First-principles data

- ordered Ga0.4In0.6As [Cm, #8], Zn_In center (site 3 of 3), on 1 of 9 sublattice sites: DFT (r2SCAN) lattice constant a 7.224 Å, lattice constant b 4.172 Å, lattice constant c 17.23 Å, mean distance from the doped site to its 4 nearest neighbours 2.446 Å, change in volume per atom -1.896 %
- YCoGa5 [P4/mmm], Mn substituting for Co, 1 in 4: DFT (PBE) lattice constant a 4.239 Å, lattice constant c 6.866 Å, mean distance from the doped site to its 8 nearest neighbours 2.490 Å, change in volume per atom 0.813 %
- Cr2N5Ti2Zr [R3m, #160], C_N center (next to 3 Ti and 3 Zr), with 20% carbon: DFT (PBEsol) lattice constant a 3.036 Å, lattice constant c 36.14 Å, mean distance from the doped site to its 6 nearest neighbours 2.180 Å, change in volume per atom 1.603 %
- Cl6CsInLiRb [F-43m, #216], Ge_In center, on 1 of 4 sublattice sites: DFT (PBEsol) lattice constant a 10.13 Å, mean distance from the doped site to its 6 nearest neighbours 2.458 Å, change in volume per atom -0.794 %
- Ga4In4SSe7 [Pm, #6], Pb_Ga center (site 2 of 4), with 12.5% lead: PBE+D3(BJ) lattice constant a 6.769 Å, lattice constant b 3.932 Å, lattice constant c 16.36 Å, mean distance from the doped site to its 4 nearest neighbours 2.809 Å, change in volume per atom 2.566 %
- HfN3Ti2 [P-3m1, #164], substitutional vanadium on the Ti site, on 1 of 8 sublattice sites: DFT (PBEsol) lattice constant a 3.055 Å, lattice constant c 7.390 Å, mean distance from the doped site to its 6 nearest neighbours 2.127 Å, change in volume per atom -0.697 %
- AlO3Sc [R32, #155]: DFT (PBE) lattice constant a 5.111 Å, lattice constant c 13.71 Å
- LaRhSi3 [I4mm, #107], Pd_Rh center, with 20% palladium: DFT (PBEsol) lattice constant a 4.259 Å, lattice constant c 9.739 Å, mean distance from the doped site to its 5 nearest neighbours 2.422 Å, change in volume per atom 0.352 %
- CuAu-I Ga0.5Al0.5As: DFT-LDA lattice constant a 3.973 Å, lattice constant c 5.614 Å
- ordered Mg0.75Zn0.25O [Pm-3m, #221]: DFT (r2SCAN) lattice constant a 4.223 Å
- BaCClNS [P21/m, #11]: DFT (r2SCAN) lattice constant a 5.880 Å, lattice constant b 4.638 Å, lattice constant c 8.717 Å, density 3.267 g/cm³, mean distance to the nearest neighbour 2.002 Å, β of the conventional cell 99.17 ° [lab value: a = 5.886, b = 4.658, c = 8.644 Å (single crystal, single-crystal X-ray diffraction, on the paper's own axes)]
- AgAl3Cu3Pt5 [P2/m, #10]: DFT (PBEsol) lattice constant a 5.573 Å, lattice constant b 3.563 Å, lattice constant c 8.745 Å
- ordered Zr0.25Ti0.75O2 [C222, #21]: DFT (PBE) lattice constant a 5.444 Å, lattice constant b 10.02 Å, lattice constant c 5.451 Å
- ordered InAs0.5Sb0.5 [P3m1, #156]: DFT (PBE) lattice constant a 4.524 Å, lattice constant c 7.448 Å, density 5.362 g/cm³, mean distance to the nearest neighbour 2.733 Å, mean distance from As to its 4 nearest neighbours 2.726 Å
- Nb6AsP5 [C2]: DFT (r2SCAN) lattice constant a 4.746 Å, lattice constant b 11.55 Å, lattice constant c 7.493 Å
- AsLiN4NaP [I-4, #82], O_N center, on 1 of 16 sublattice sites: DFT (PBEsol) lattice constant a 4.971 Å, lattice constant c 7.138 Å, mean distance from the doped site to its 2 nearest neighbours 1.758 Å, change in volume per atom 1.174 %
- Mo3AlC2 [P63/mmc], Pb substituting for Al, 25% Pb: DFT (r2SCAN) lattice constant a 3.083 Å, lattice constant c 18.61 Å, mean distance from the doped site to its 12 nearest neighbours 3.082 Å, change in volume per atom 2.777 %
- InP [I-4m2], Si substituting for P, under -1.5% of biaxial strain in the (001) plane, 1 in 16: DFT (PBE) lattice constant a 4.147 Å, lattice constant c 6.074 Å, mean distance from the doped site to its 4 nearest neighbours 2.565 Å, change in volume per atom 0.329 %
- ordered Ge1.5Si1.5N4 [Imm2, #44], Ga_Ge center (6-fold site), on 1 of 6 sublattice sites: DFT (PBE) lattice constant a 5.706 Å, lattice constant b 5.690 Å, lattice constant c 8.076 Å, mean distance from the doped site to its 6 nearest neighbours 2.031 Å, change in volume per atom 0.460 %
- potassium magnesium hydride (KMgH3) [Pm-3m], K-site Rb, 1 in 8: DFT (r2SCAN) lattice constant a 3.999 Å, mean distance from the doped site to its 12 nearest neighbours 2.855 Å, change in volume per atom 1.073 %
- SbSeI [P21/c]: PBE+D3(BJ) lattice constant a 4.109 Å, lattice constant b 10.39 Å, lattice constant c 8.629 Å
- ordered Sn0.25Si0.25Ge0.5 [P-4m2, #115], C_Ge center, on 1 of 16 sublattice sites: DFT (r2SCAN) lattice constant a 4.057 Å, lattice constant c 5.790 Å, mean distance from the doped site to its 4 nearest neighbours 2.138 Å, change in volume per atom -3.804 %
- GeN4SnZn2 [Pc, #7]: DFT (PBE) lattice constant a 5.399 Å, lattice constant b 6.670 Å, lattice constant c 5.699 Å, β of the conventional cell 90.06 °
- Ge2Si [F222, #22], -1% biaxial epitaxial strain on (110), i.e. {100} referred to the cubic parent cell: DFT (PBEsol) lattice constant a 5.551 Å, lattice constant b 5.650 Å, lattice constant c 16.58 Å
- demicheleite-(I) (BiIS): DFT (r2SCAN) lattice constant a 8.773 Å, lattice constant b 4.197 Å, lattice constant c 10.68 Å, density 6.213 g/cm³, mean distance to the nearest neighbour 2.796 Å, shortest distance between two atoms 2.588 Å [lab value: a = 8.516, b = 4.176, c = 10.264 Å (powder, 300 K, synchrotron XRD, on the paper's own axes), density 6.6 g/cm³ (paraelectric phase I)]
- ReW6 [C2/m, #12]: DFT (r2SCAN) lattice constant a 18.15 Å, lattice constant b 4.466 Å, lattice constant c 2.734 Å, β of the conventional cell 95.75 °
- 2H-Se2Ta [P63/mmc, #194]: r²SCAN+D3(BJ) lattice constant a 3.448 Å, lattice constant c 12.78 Å [lab value: a = 3.437, c = 12.8 Å (powder XRD)]
- rock-salt CdO, F_O center, on 1 of 16 sublattice sites: DFT (PBE) lattice constant a 4.803 Å, mean distance from the doped site to its 6 nearest neighbours 2.486 Å, change in volume per atom 1.298 %
- Ga [Cmce, #64], Si_Ga center, on 1 of 32 sublattice sites: DFT (PBEsol) lattice constant a 4.550 Å, lattice constant b 7.591 Å, lattice constant c 4.479 Å, mean distance from the doped site to its 7 nearest neighbours 2.653 Å, change in volume per atom -0.354 %
- PdGa5 [I4/mcm], Si substituting for Ga (2-fold site), 1 in 20: DFT (r2SCAN) lattice constant a 6.418 Å, lattice constant c 9.907 Å, mean distance from the doped site to its 2 nearest neighbours 2.429 Å, change in volume per atom -0.442 %
- WMoSi4 [Cmmm]: DFT (PBEsol) lattice constant a 4.525 Å, lattice constant b 7.828 Å, lattice constant c 4.527 Å, density 8.120 g/cm³, mean distance to the nearest neighbour 2.594 Å, shortest distance between two atoms 2.585 Å
- y-O7Si2Y2, In_Si center (site 2 of 2), on 1 of 8 sublattice sites: DFT (PBEsol) lattice constant a 5.095 Å, lattice constant b 8.053 Å, lattice constant c 7.371 Å, mean distance from the doped site to its 4 nearest neighbours 2.017 Å, change in volume per atom 1.925 %